Calculated properties

r2SCAN gives Mn3Pd4 (space group C2/m) (remark: not the ground state) a formation enthalpy of -0.36 eV per atom.
r2SCAN gives tetragonal AuAlS2 (space group #84) an average volume per atom of 26.8 A^3/atom.
HSE06 gives TiNbSe2Te2 (space group P3m1) a density of states within about 0.2 eV of the Fermi energy of 0.462 states/eV per atom.
PBEsol+DMFT predicts that tetragonal Ag5Mn2Sb (space group #107) has a largest long-lived d-shell local moment in the paramagnetic state of 3.849 μB and a highest instantaneous on-site magnetic moment of the d electrons of 3.922 μB.
PBEsol gives monoclinic CdMnSe2 (space group #8) (biaxial ε_∥ = +1.6%, (001) plane) a maximum atom-resolved spin moment of 4.167 μB, an E_strained − E_unstrained of 3.168 meV/atom and an average in-plane stress (σ_xx + σ_yy)/2 (tensile > 0) of 1.264 GPa.
PBEsol predicts that NbCo4B2 (space group Cmmm) (spins ferromagnetic) has an average volume per atom of 9.6 A^3/atom.
EAM (force field) gives tetragonal AuCu3 (space group #139) (under uniaxial strain of +4.5% in the [001] direction) an average volume per atom of 13.1 A^3/atom. Measurements on unstrained AuCu3 (Pm-3m) find a volume of 13.08 Å³/atom (diffraction).
HSE06 gives orthorhombic BaGe6 (space group #63) a formation enthalpy of -0.15 eV per atom.
BEEF-vdW gives tetragonal Fe2PtPdNi4 (space group #123) a magnetization M of 1.17 μ_B/atom.
LDA predicts that inverse Heusler Fe2CoGe has a density of states within about 0.2 eV of the Fermi energy of 0.543 states/eV per atom, a mean carrier speed at the Fermi energy of 3.425 10⁵ m/s, a spin polarisation near the Fermi level of 18.92 %, a G_H of 84.36 GPa, a VRH Young's modulus of 227.4 GPa and an elastic stiffness constant C11 of 299.4 GPa.
PBEsol predicts that tetragonal CdZnHfSe4 (space group #82) has an average volume per atom of 27.0 A^3/atom.
HSE12s gives rhombohedral KBa2O6I (space group #148) (under uniaxial strain of +1.6% in the [11-20] direction) (remark: doubtful: the cells may differ in a second way, such as a distortion that only some of them made, so their differences needn't come from the stated change) a calculated min. direct gap of 5.495 eV.